Computed values

Q: What does GGA-PBE give for CuS2 [Pnnm]?
A: The lattice constant a is 4.719 Å, the lattice constant b is 5.860 Å, the lattice parameter c is 3.628 Å, the mass per unit volume is 4.226 g/cm³, the average nearest-neighbour interatomic distance is 2.176 Å and the avg. NN distance (S) is 2.034 Å.
Measurements on CuS2 (pyrite type, Pa-3) find a density of 4.24 g/cm³.

Task: estimate the GGA-PBE result for antimony at the cadmium position (4-fold site) in inverse spinel Cd2SnO4 [Imma] (1 in every 8 substituted).
Answer: lattice constant a 6.732 Å, lattice constant b 6.554 Å, lattice parameter c 9.499 Å, avg. dopant–NN distance (4 neighbors) 2.200 Å and change in average atomic volume 2.061 %

Q: What does GGA-PBEsol give for HfZrTi2N4 [I4/mmm]?
A: The lattice constant a is 4.391 Å and the lattice parameter c is 8.779 Å.

Q: What does GGA-PBEsol give for gallium at the tin position (site 3 of 5) in Sn5Ge4Si [Cm] (1 in every 15 substituted)?
A: The lattice constant a is 7.390 Å, the lattice constant b is 4.269 Å, the lattice parameter c is 17.82 Å, the avg. dopant–NN distance (4 neighbors) is 2.600 Å and the change in average atomic volume is -1.756 %.

Q: What does GGA-PBEsol give for aluminum at the germanium position (next to 3 S and 3 Se) in Ge3SSeTe [P3m1] (1 in every 12 substituted)?
A: The lattice constant a is 3.957 Å, the lattice parameter c is 9.749 Å, the avg. dopant–NN distance (6 neighbors) is 2.598 Å and the change in average atomic volume is -1.401 %.

Task: estimate the PBE+D3(BJ) result for PtSSe [P3m1].
Answer: lattice constant a 3.637 Å and lattice parameter c 10.33 Å

Q: What does GGA-PBE give for Si2GeN4 [I-42d]?
A: The lattice constant a is 6.584 Å, the lattice parameter c is 6.680 Å, the mass per unit volume is 4.240 g/cm³, the average nearest-neighbour interatomic distance is 1.768 Å and the mean separation ⟨d⟩ between germanium and its 4 closest neighbors is 1.866 Å.

Task: estimate the r²SCAN result for alpha-Bi2Pd [C2/m].
Answer: lattice constant a 12.87 Å, lattice constant b 4.306 Å, lattice parameter c 5.711 Å and lattice parameter β (conventional cell) 103.2 °
In experiments on Bi2Pd (C2/m), a = 12.75, b = 4.29, c = 5.67 Å (single crystal, single-crystal X-ray films, on the paper's own axes).

Q: What does rev-vdW-DF2 give for silicon at a substitutional site (site 1 of 2) in 2H graphite (C) (1 in every 36 substituted)?
A: The lattice constant a is 2.488 Å, the lattice parameter c is 6.586 Å, the avg. dopant–NN distance (3 neighbors) is 1.745 Å and the change in average atomic volume is 1.889 %.

Task: estimate the GGA-PBE result for TiSi2TaC4 [P3m1].
Answer: lattice constant a 3.227 Å and lattice parameter c 10.81 Å

Q: What does GGA-PBEsol give for Ge substituting for N in ScInN2 [R-3m] (under +1.2% of biaxial strain in the (0001) plane ({111} on the underlying cubic axes), 1 in 14)?
A: The lattice constant a is 3.291 Å, the lattice parameter c is 15.89 Å, the avg. dopant–NN distance (6 neighbors) is 2.517 Å and the change in average atomic volume is 2.791 %.

Task: estimate the GGA-PBE result for HfSiO4 [P63mc].
Answer: lattice constant a 5.869 Å, lattice parameter c 9.560 Å, mass per unit volume 3.151 g/cm³, average nearest-neighbour interatomic distance 1.693 Å and smallest interatomic separation 1.642 Å
When HfSiO4 (hafnon (zircon type), I41/amd) is measured, the density is 6.97 g/cm³.

Task: estimate the PBE+D3(BJ) result for Ga4TeSe3 [P3m1].
Answer: lattice constant a 3.861 Å and lattice parameter c 16.06 Å

Q: What does GGA-PBEsol give for platinum at the nickel position in CaNiZnP2 [I-4m2] (1 in every 5 substituted)?
A: The lattice constant a is 3.884 Å, the lattice parameter c is 10.43 Å, the avg. dopant–NN distance (4 neighbors) is 2.511 Å and the change in average atomic volume is 1.561 %.

Q: What does r²SCAN give for nitrogen at the oxygen position in a sheet of CdH2O2 (1 in every 14 substituted)?
A: The lattice constant a is 3.514 Å, the vertical distance between the top and bottom atoms is 4.245 Å, the mean separation between the doped site and its nearest neighbour (NN) is 1.024 Å and the change in the in-plane area per atom is -0.364 %.

Q: What does PBE+D3(BJ) give for tellurium at the iodine position (next to 2 Cd) in CdHgI4 [P-4m2] (x_Te = 25%)?
A: The lattice constant a is 4.156 Å, the lattice parameter c is 13.18 Å, the avg. dopant–NN distance (2 neighbors) is 2.820 Å and the change in average atomic volume is -5.834 %.

Task: estimate the GGA-PBE result for silicon at the phosphorus position in CuAu-ordered Ga2PAs (25% Si doping, +1% biaxial strain in the (001) plane).
Answer: lattice constant a 4.017 Å, lattice parameter c 5.608 Å, avg. dopant–NN distance (4 neighbors) 2.409 Å and change in average atomic volume 0.562 %

Q: What does GGA-PBEsol give for CoNiCu [Imm2]?
A: The lattice constant a is 2.468 Å, the lattice constant b is 3.525 Å, the lattice parameter c is 7.427 Å, the mass per unit volume is 9.311 g/cm³, the average nearest-neighbour interatomic distance is 2.455 Å and the smallest interatomic separation is 2.455 Å.

Q: What does PBE+D3(BJ) give for Al substituting for Sn (site 2 of 2) in Ti2Sn2S7Se [P3m1] (1 in 6)?
A: The lattice constant a is 3.516 Å, the lattice parameter c is 22.86 Å, the avg. dopant–NN distance (6 neighbors) is 2.420 Å and the change in average atomic volume is -2.655 %.

Task: estimate the GGA-PBEsol result for S substituting for N (site 2 of 4) in Ti4V3MoN4 [Pmm2] (12.5% S).
Answer: lattice constant a 3.993 Å, lattice constant b 4.251 Å, lattice parameter c 8.636 Å, avg. dopant–NN distance (6 neighbors) 2.201 Å and change in average atomic volume 4.460 %

Q: What does GGA-PBE give for bromine at the sulfur position in Pt3Bi2S2 [I213] (1 in every 8 substituted)?
A: The lattice constant a is 8.607 Å, the avg. dopant–NN distance (3 neighbors) is 2.561 Å and the change in average atomic volume is 1.605 %.

Task: estimate the r2SCAN+D3(BJ) result for sulfur at the selenium position (next to 3 Ti) in HfTiSe4 [P-3m1] (1 in every 16 substituted).
Answer: lattice constant a 3.645 Å, lattice parameter c 12.17 Å, avg. dopant–NN distance (3 neighbors) 2.443 Å and change in average atomic volume -0.695 %

Q: What does PBE+D3(BJ) give for antimony at the selenium position in beta-InSe (1 in every 16 substituted)?
A: The lattice constant a is 4.074 Å, the lattice parameter c is 16.69 Å, the avg. dopant–NN distance (3 neighbors) is 2.766 Å and the change in average atomic volume is 1.020 %.

Task: estimate the GGA-PBEsol result for PbCdSe2 [Pmn21].
Answer: lattice constant a 4.025 Å, lattice constant b 7.248 Å, lattice parameter c 7.179 Å, mass per unit volume 7.572 g/cm³, average nearest-neighbour interatomic distance 2.811 Å and smallest interatomic separation 2.758 Å

Q: What does GGA-PBEsol give for GeSi5C6 [P3m1]?
A: The lattice constant a is 3.104 Å and the lattice parameter c is 15.25 Å.

Q: What does GGA-PBEsol give for W2NiCuAl4 [P4/mmm]?
A: The lattice constant a is 3.804 Å and the lattice parameter c is 7.675 Å.

Q: What does GGA-PBEsol give for S substituting for Se (3-fold site) in Mo6TlSe8 [R-3] (1 in 16)?
A: The lattice constant a is 9.471 Å, the lattice parameter c is 12.04 Å, the avg. dopant–NN distance (3 neighbors) is 2.374 Å and the change in average atomic volume is -0.664 %.

Task: estimate the r²SCAN result for oxygen at the nitrogen position (site 3 of 4) in Zr3NbN4 [I4/mmm] (x_O = 12.5%).
Answer: lattice constant a 4.532 Å, lattice parameter c 18.31 Å, avg. dopant–NN distance (6 neighbors) 2.318 Å and change in average atomic volume 0.148 %

Q: What does r²SCAN give for Nb2Si3C5 [Imm2]?
A: The lattice constant a is 3.162 Å, the lattice constant b is 16.09 Å, the lattice parameter c is 4.672 Å, the mass per unit volume is 4.614 g/cm³, the average nearest-neighbour interatomic distance is 1.930 Å and the mean separation ⟨d⟩ between niobium and its 4 closest neighbors is 2.101 Å.

Task: estimate the r²SCAN result for K4HgP2 [R-3m].
Answer: lattice constant a 5.652 Å and lattice parameter c 27.12 Å
Experiment gives it a = 5.671, c = 26.977 Å (diffraction).

Task: estimate the GGA-PBE result for vanadium at the chromium position in LaCrSb3 [Pbcm] (x_V = 12.5%).
Answer: lattice constant a 13.38 Å, lattice constant b 6.289 Å, lattice parameter c 6.172 Å, avg. dopant–NN distance (8 neighbors) 2.823 Å and change in average atomic volume 0.120 %

Q: What does LDA give for corundum-type In2O3 [R-3c]?
A: The lattice constant a is 5.452 Å, the lattice parameter c is 14.34 Å, the mass per unit volume is 7.495 g/cm³, the average nearest-neighbour interatomic distance is 2.105 Å and the smallest interatomic separation is 2.105 Å.
Experimentally, it has a = 5.487, c = 14.51 Å (α, corundum) and a density of 7.311 g/cm³ (hexagonal).